Computed values

## Cd5HgTe6 (space group P1), bismuth-for-cadmium substitution (site 4 of 5), 1 out of 10
LDA results
calculated widest gap near the Fermi level: 0.233 eV
calculated gap between filled and empty levels: 0.000 eV

## In2Ga3Al3P8 (space group Pm)
HSE06 results
calculated widest gap near the Fermi level: 2.158 eV
calculated gap between filled and empty levels: 2.158 eV

## SnS2 (space group I41/amd), Na substituting for Sn, 1 in 8
HSE06 results
remark: doubtful: the run may have ended in a false, metastable or unconverged electronic or spin state
calculated widest gap near the Fermi level: 1.333 eV
calculated gap between filled and empty levels: 0.000 eV
net spin moment of the cell: 0.000 μB
largest spin moment on one atom: 0.000 μB
experiment: undoped SnS2 (P-3m1): band gap = 2.14 eV (300 K, optical absorption)

## K2CoV2O7 (space group P-421m)
HISS results
calculated widest gap near the Fermi level: 4.863 eV
calculated gap between filled and empty levels: 4.863 eV
largest spin moment on one atom: 2.631 μB

## Ba4GaTaO8 (space group Cmmm), S substituting for O (next to 1 Ga and 1 Ta), 1 in 24
r²SCAN+D3(BJ) results
calculated widest gap near the Fermi level: 3.429 eV
calculated gap between filled and empty levels: 3.429 eV

## FrSnBr3 (space group Pm-3m), neutral bromine-site vacancy, supercell size: 35 atoms
r2SCAN results
calculated widest gap near the Fermi level: 0.920 eV
calculated gap between filled and empty levels: 0.000 eV

## RbK2TeH (space group P4/mmm)
M06-2X results
calculated widest gap near the Fermi level: 5.416 eV
calculated gap between filled and empty levels: 5.416 eV

## Ba3SrFe2O9 (space group P-3m1)
PBEsol results
remark: not the ground state
calculated widest gap near the Fermi level: 0.379 eV
calculated gap between filled and empty levels: 0.379 eV

## kyanite (Al2SiO5), silver-for-aluminum substitution (site 4 of 4), 1 out of 8
PBEsol results
remark: doubtful: the moment doesn't fit the electron count, so bands are partly filled on this k-mesh
calculated widest gap near the Fermi level: 3.614 eV
calculated gap between filled and empty levels: 0.000 eV
experiment: undoped Al2SiO5 (kyanite, P-1): band gap = 9.4 eV (300 K, normal-incidence specular reflectance)

## MgCdZn6O8 (space group P3m1), neutral Mg-on-Zn antisite (site 1 of 2), 32-atom cell
r²SCAN+rVV10 results
calculated widest gap near the Fermi level: 1.317 eV
calculated gap between filled and empty levels: 1.317 eV

## Ba2GaNbO6 (space group P4/mmm)
LC-ωPBE results
calculated widest gap near the Fermi level: 7.074 eV
calculated gap between filled and empty levels: 7.074 eV

## LaAuS2 (space group R-3m), cadmium-for-gold substitution, 1 out of 7
HSE06 results
calculated widest gap near the Fermi level: 1.722 eV
calculated gap between filled and empty levels: 0.750 eV
net spin moment of the cell: 1 μB
largest spin moment on one atom: 0.164 μB